First-principles data

formula; symmetry; expt.; functional; atomic volume [A^3/atom]
trigonal Si4Ge2CSn; P3m1, #156; -; PBEsol; 19.5
triclinic Mg4Ge2SnSiN8; P1, #1; -; PET-MAD-S 1.6 (machine-learned potential); 12.0
tetragonal SnHfSi2O8; I-4m2, #119; -; PBEsol; 10.7
clinopyroxene MgGeO3; C2/c, #15; volume = 10.88 Å³/atom (293 K, diffraction); PBEsol; 10.9
trigonal Al2InBP4; P3m1, #156; -; PBEsol; 19.4
CdHg5Se3S3; Pm; -; SevenNet-0+D3(BJ) (machine-learned potential); 27.6
trigonal Ga2InPAs2; P3m1, #156; -; PBE; 24.7
orthorhombic Zr2SrBaO6; Cmmm, #65; -; PBE; 14.7
rhombohedral In2SeS; R3m, #160; -; PBE+D3(BJ); 27.5
triclinic GaAl3Li4O8; P1, #1; -; SevenNet-l3i5 (machine-learned potential); 10.6
hexagonal WSeTe; P63mc, #186; -; PET-MAD-S 1.6+D3(BJ) (machine-learned potential); 22.8
HfNbV2O8; Pmmm; -; PBEsol; 10.9
monoclinic MoWS3Se; Cm, #8; -; r2SCAN+D3(BJ); 18.6
monoclinic CsGeBr2Cl; Cm, #8; -; PBE+D3(BJ); 33.2
monoclinic NbTa4C5; C2/m, #12; -; r²SCAN; 11.2
orthorhombic Zr3Hf3Si2O16; F222, #22; -; MACE-MPA-0+D3(BJ) (machine-learned potential); 10.7